- Ge₂Si₂C (Imm2, orthorhombic), biaxial ε∥ = -1.2%, (100) plane: PBEsol V/N 16.6 Å³ per atom
- vanadium monoselenide (P6₃/mmc, hexagonal), under uniaxial strain of +1.6% in the [1-100] direction: r2SCAN (remark: not the ground state) near-Fermi-level density of states (DOS, window half-width ≈ 0.2 eV) 0.090 states/eV per atom, spin polarization ratio near the Fermi energy 33.59 %, max. atomic spin moment ms 2.717 μB, total energy per atom referenced to zero strain 1.592 meV/atom, uniaxial stress σ (positive in tension) 1.657 GPa
- Nb₂Co₃Al (P4/mmm, tetragonal), biaxial ε∥ = +4.5%, (110) plane: LDA calculated band gap Eg 0.00 eV
- Ba₃GeO (Pm-3m, cubic): LC-ωPBE calculated band gap Eg 3.55 eV; vs measured: Ba3GeO (Pnma): optical gap = 0.58 eV (at an unstated temperature, by diffuse reflectance, on a polycrystal)